* Ag5Cu3 (Amm2), -1.6% uniaxial strain along [010]: DFT (r2SCAN) density of electronic states g(E) within roughly 0.2 eV on either side of the Fermi level 0.259 states/eV per atom, uniaxial stress (+ tensile, − compressive) -1.492 GPa
* tetragonal Pb4Hf3O10 (lead hafnium oxide) (I4/mmm): DFT (r2SCAN) cell volume per atom 14.6 Å3/atom
* HgZn4S3Se2 (Imm2), +2.4% biaxial strain in the (100) plane: hybrid DFT (HSE06) distance from zinc to the furthest atom in its first coordination sphere 2.494 Å, out-of-plane strain ε⊥ for the (100) orientation -1.735 %
* YPd4Cu2Si (R-3m): DFT (PBEsol) density of electronic states g(E) within roughly 0.2 eV on either side of the Fermi level 0.468 states/eV per atom
* Cd6Co (R-3): hybrid DFT (HSE06) (remark: doubtful; without LO-TO splitting) highest phonon wavenumber at q = 0 (without LO–TO splitting) 126 cm-1
* tetragonal Rb2TlScCl6 (rubidium thallium scandium chloride) (P4/mmm): DFT (PBEsol) ΔHf -1.72 eV/atom
* hexagonal CsZnP (cesium zinc phosphide) (P-6m2), -1.6% uniaxial strain along [1-100]: r2SCAN+D3(BJ) (remark: doubtful) electron effective mass m* 0.36 m_e
* cubic Rb3N (rubidium nitride) (Pm-3m): CHGNet 0.3.0 (machine-learned potential) Voigt–Reuss–Hill shear modulus 4.04 GPa, polycrystalline Young's modulus (Hill) 10.14 GPa, elastic tensor component C11 14.20 GPa, elastic tensor component C12 3.25 GPa, elastic tensor component C44 3.29 GPa, Voigt-Reuss-Hill Poisson ratio ν_VRH 0.255
* cubic wolfram (Fm-3m): DFT-LDA cell volume per atom 15.6 Å3/atom; vs measured: W (Im-3m): volume 15.85 Å³/atom (diffraction)
* cubic intermetallic Y2PdAg (Fm-3m): r2SCAN-L cell volume per atom 22.7 Å3/atom
* hexagonal Cr2Cu3Ge (chromium copper germanide) (P63/mmc): DFT (PBEsol) (remark: not the ground state) density of electronic states g(E) within roughly 0.4 eV on either side of the Fermi level 0.787 states/eV per atom, spin polarization ratio near the Fermi energy 27.24 %, largest local magnetic moment (spin contribution) 3.254 μ_B
* monoclinic Pt2GaS3 (platinum gallium sulfide) (Cm): DFT (PBEsol) theoretical bandgap 0.00 eV
* PtCo2Pd (P3m1): DFT (PBEsol) compression modulus 237 GPa
* rhombohedral Mg2Cd3S3Te2 (R3m): DFT (r2SCAN) elastic tensor component C13 32.93 GPa, elastic tensor component C33 82.96 GPa, elastic tensor component C44 13.27 GPa, Voigt-Reuss-Hill Poisson ratio ν_VRH 0.351, polycrystalline longitudinal sound velocity 4.026 km s⁻¹, transverse acoustic velocity vT in polycrystalline form 1.930 km s⁻¹
* NbRu4Al3 (I4/mmm): PET-MAD-S 1.6 (machine-learned potential) Voigt–Reuss–Hill shear modulus 109.1 GPa, polycrystalline Young's modulus (Hill) 277.2 GPa, maximum zone-centre vibrational frequency of the computational cell 356.2 cm-1, configurational energy (P4/mmm ordering taken as zero) 25.75 meV/atom, Voigt-Reuss-Hill Poisson ratio ν_VRH 0.270, polycrystalline longitudinal sound velocity 6.348 km s⁻¹
* MnPtCu2 (P4/mmm): mTASK density of electronic states g(E) within roughly 0.2 eV on either side of the Fermi level 0.183 states/eV per atom, ⟨vF⟩ 8.647 10⁵ m/s, spin polarization ratio near the Fermi energy -4.69 %, largest local magnetic moment (spin contribution) 4.334 μ_B
* monoclinic ScC2 (scandium carbide) (C2/m): hybrid DFT (HSE06) density of electronic states g(E) within roughly 0.2 eV on either side of the Fermi level 0.062 states/eV per atom
* rhombohedral BaB2GeO6 (R-3): hybrid DFT (HSE06) theoretical smallest valence-to-conduction band gap at the same k-point 6.410 eV
* tetragonal KBiSe2 (potassium bismuth selenide) (P4/mbm), on the lattice of KAuSe2: DFT (PBEsol) density of electronic states g(E) within roughly 0.2 eV on either side of the Fermi level 0.623 states/eV per atom, elastic tensor component C11 45.90 GPa, elastic tensor component C12 -0.35 GPa, elastic tensor component C13 3.26 GPa, elastic tensor component C33 55.60 GPa, elastic tensor component C44 -7.16 GPa
* rhombohedral In3GaTeSe3 (R3m): r2SCAN+rVV10 theoretical smallest valence-to-conduction band gap at the same k-point 0.534 eV
* trigonal TiMnTe4 (titanium manganese telluride) (P-3m1), +3% biaxial strain in the (0001) plane: BEEF-vdW cell volume per atom 28.9 Å3/atom
* Cd3Zn5S4Se4 (P3m1): Stillinger-Weber (force field) elastic tensor component C44 31.13 GPa, Voigt-Reuss-Hill Poisson ratio ν_VRH 0.294, polycrystalline longitudinal sound velocity 4.820 km s⁻¹, transverse acoustic velocity vT in polycrystalline form 2.606 km s⁻¹, ΘD (elastic) 304.4 K
* monoclinic stannous sulfide (P21/m), +1% biaxial strain in the (001) plane: r2SCAN+rVV10 electron effective mass m* 0.22 m_e; vs measured: unstrained SnS (orthorhombic, Pnma): electron mass 0.45 m_e (density-of-states)
* cubic La2Ni2O7 (lanthanum nickel oxide) (Fd-3m): PET-OMAD-S (machine-learned potential) polycrystalline longitudinal sound velocity 5.596 km s⁻¹, transverse acoustic velocity vT in polycrystalline form 2.649 km s⁻¹, ΘD (elastic) 386.2 K
* hexagonal intermetallic Mg4IrNiIn2 (P-6m2), on the lattice of Mg4IrPtIn2: optB88-vdW density of electronic states g(E) within roughly 0.2 eV on either side of the Fermi level 0.559 states/eV per atom
* monoclinic intermetallic Li3MgIr4Zn4 (Cm): SevenNet-l3i5 (machine-learned potential) frequency of the lowest Γ-point optical mode (negative values denote imaginary frequencies) -84.10 cm-1
* Cu3IrIn8 (Pm-3m), at 4.5 GPa: DFT (PBEsol) (remark: doubtful) density of electronic states g(E) within roughly 0.4 eV on either side of the Fermi level 0.400 states/eV per atom
* cubic ZrC12 (zirconium carbide) (Fm-3m): SevenNet-0 (machine-learned potential) ΔHf 1.38 eV/atom
* triclinic Li2Ba7Pb2P12O40 (P-1): hybrid DFT (HSE06) ΔHf -2.64 eV/atom
* rhombohedral Pb4CdS3Se2 (R3m): DFT (r2SCAN) harmonic mean of the directional hole effective masses 0.250 m_e
* rhombohedral MgZnSe2 (magnesium zinc selenide) (R3m): TASK harmonic mean of the directional hole effective masses 0.504 m_e
* monoclinic In3GaSe3S (Cm), -1% biaxial strain in the (100) plane: r2SCAN0 theoretical bandgap 2.43 eV